First-principles data

crystal	symmetry	experiment	method	longitudinal sound speed [km/s]	shear-wave speed [km/s]	T<sub>Debye</sub> [K]
MoLi<sub>2</sub>O<sub>4</sub>	R-3, No. 148	-	optB86b-vdW	4.72	2.34	324
Ti<sub>3</sub>SiC<sub>2</sub>	P6<sub>3</sub>/mmc, No. 194	longitudinal speed of sound = 9.142 km/s (polycrystal, ultrasonic pulse-echo), transverse speed of sound = 5570 m/s (312 MAX phase), Debye temperature = 784 K (312 MAX phase, from elastic constants)	optB88-vdW	9.05	5.54	793
rocksalt YS	-	longitudinal speed of sound = 5.794 km/s (single crystal, isotropic average of ultrasonic single-crystal elastic constants), transverse speed of sound = 3181 m/s (NaCl type, polycrystal), Debye temperature = 358 K (single crystal, calorimetric, low-temperature specific heat)	LDA	5.95	3.17	361
karelianite (V<sub>2</sub>O<sub>3</sub>)	-	longitudinal speed of sound = 7.517 km/s (α-Al2O3 type (trigonal), single crystal, 273 K, Hill average, ultrasonic pulse), transverse speed of sound = 4.058 km/s (α-Al2O3 type (trigonal), single crystal, 273 K, Hill average, ultrasonic pulse), Debye temperature = 621.3 K (α-Al2O3 type (trigonal), single crystal, 273 K, from elastic constants, from Hill average moduli, ultrasonic pulse)	LAK	8.47	4.59	699
C15 Zn<sub>2</sub>Hf	Fd-3m, No. 227	Debye temperature = 289 K (calorimetric, low-temperature thermal measurement)	revPBE	4.24	2.41	310
hexagonal close-packed Re	-	longitudinal speed of sound = 5.36 km/s (298 K), transverse speed of sound = 2930 m/s (hcp), Debye temperature = 430 K (low-temperature value)	BEEF-vdW	5.34	2.90	391
scheelite-type MoSrO<sub>4</sub>	-	longitudinal speed of sound = 5.106 km/s (298 K, Hill average from single-crystal elastic constants, ultrasonic pulse), transverse speed of sound = 2.83 km/s (298 K, Hill average from single-crystal elastic constants, ultrasonic pulse), Debye temperature = 252 K (scheelite, from elastic constants)	r2SCAN+rVV10	5.17	2.80	380
MgCaSi	Pnma, No. 62	-	r2SCAN+D3	7.16	4.50	522